Formula, Symmetry, System, Functional, Remark, Result, experimental value
Ti8C5, R-3m, -, LDA, -, mean density of states in a window of roughly ±0.4 eV centred on EF 0.519 states/eV per atom, -
Ca2P, R-3m, biaxially strained by -1% in the (0001) plane, GGA-PBE, -, mean density of states in a window of roughly ±0.4 eV centred on EF 0.490 states/eV per atom, -
V2NbB2C, P-3m1, -, r²SCAN, -, mean density of states in a window of roughly ±0.4 eV centred on EF 0.344 states/eV per atom; mixing energy relative to V2NbC3 and V2NbB3 in the P-3m1 structure 14.82 meV per atom, -
rock salt nickel oxide, -, -, GGA-PBEsol, -, mean density of states in a window of roughly ±0.4 eV centred on EF 0.885 states/eV per atom; spin polarisation of the electronic states near the Fermi level -20.08 %, -
Hg5STe4, R3m, "Cl substitutional on Te (site 3 of 4), 8.33% Cl doping", TPSS, doubtful, mean density of states in a window of roughly ±0.4 eV centred on EF 0.105 states/eV per atom, -
Hf2S (dihafnium sulfide), P6_3/mmc, "Zr substitutional on Hf, 1 out of 16", GGA-PBEsol, -, mean density of states in a window of roughly ±0.4 eV centred on EF 0.435 states/eV per atom, -
W4GeSi7, Amm2, "As substituting for Si (site 3 of 5), 1 in 14", GGA-PBEsol, -, mean density of states in a window of roughly ±0.4 eV centred on EF 0.189 states/eV per atom, -
Hf4Al2CN, P-3m1, -, rev-vdW-DF2, -, mean density of states in a window of roughly ±0.4 eV centred on EF 0.322 states/eV per atom, -
CuMnSb, I-4m2, "Sn substituting for Sb, 1 in 8", r²SCAN, -, mean density of states in a window of roughly ±0.4 eV centred on EF 0.216 states/eV per atom; total spin magnetic moment of the cell 0.066 μ_B; maximum site-projected spin moment 4.134 μ_B, -
LaSbTe, P4/nmm, "neutral Sb vacancy, 24-atom cell", GGA-PBE, doubtful, mean density of states in a window of roughly ±0.4 eV centred on EF 0.291 states/eV per atom, -
tetragonal tungsten monoboride(110) surface, -, 5.6 Å thick layer, GGA-PBE, -, mean density of states in a window of roughly ±0.4 eV centred on EF 0.456 states/eV per atom, -
NiCuAl2, Cm, -, GGA-PBE, -, mean density of states in a window of roughly ±0.4 eV centred on EF 0.264 states/eV per atom; Voigt–Reuss–Hill shear modulus 59.12 GPa; E_VRH 154.7 GPa; ν_VRH 0.308, -
θ-TaN, P-6m2, -, RPBE, -, mean density of states in a window of roughly ±0.4 eV centred on EF 0.052 states/eV per atom, -
CoAl, P213, -, GGA-PBE, -, mean density of states in a window of roughly ±0.4 eV centred on EF 0.876 states/eV per atom, -
W2Mo2SeTe7, Pm, "Sb substitutional on Te (site 5 of 7), 1 out of 14", r²SCAN+D3(BJ), -, mean density of states in a window of roughly ±0.4 eV centred on EF 0.290 states/eV per atom, -
Ti8Si7Ge, C2/m, "neutral Si vacancy (site 4 of 5), 32 atoms per supercell", r²SCAN, -, mean density of states in a window of roughly ±0.4 eV centred on EF 0.603 states/eV per atom, -
Ta4Nb2CN2, P1, -, GGA-PBEsol, -, mean density of states in a window of roughly ±0.4 eV centred on EF 0.324 states/eV per atom; mixing energy relative to Ta4Nb2N3 and Ta4Nb2C3 in the Cm structure -27.61 meV per atom, -
Ta4ZnSiC2, P-6m2, "neutral native Ta interstitial, 32 atoms per supercell", GGA-PBEsol, -, mean density of states in a window of roughly ±0.4 eV centred on EF 0.386 states/eV per atom, -
CSi3, P-4m2, "neutral Si vacancy (next to 4 Si), 32 atoms per supercell", PBE+D3, -, mean density of states in a window of roughly ±0.4 eV centred on EF 0.101 states/eV per atom, -
beta-manganese dioxide, -, -, LDA, -, mean density of states in a window of roughly ±0.4 eV centred on EF 0.276 states/eV per atom; maximum site-projected spin moment 2.583 μ_B, "ordered moment = 2.34 μB (rutile, for Mn, neutron scattering)"
La2BiO2, I4/mmm, -, PBE+D3(BJ), -, mean density of states in a window of roughly ±0.4 eV centred on EF 0.160 states/eV per atom, -
thiospinel CuTi2S4, -, "As substitutional on S, 12.5% As doping", GGA-PBE, doubtful, mean density of states in a window of roughly ±0.4 eV centred on EF 0.403 states/eV per atom, -
Cu2Mn2AsSb, P4mm, "neutral As vacancy, 24 atoms per supercell", GGA-PBEsol, -, mean density of states in a window of roughly ±0.4 eV centred on EF 0.476 states/eV per atom; spin polarisation of the electronic states near the Fermi level 9.84 %; maximum site-projected spin moment 3.814 μ_B, -
ε-ditungsten carbide, -, "B substitutional on C (site 1 of 2), 1 out of 9", GGA-PBE, -, mean density of states in a window of roughly ±0.4 eV centred on EF 0.538 states/eV per atom, -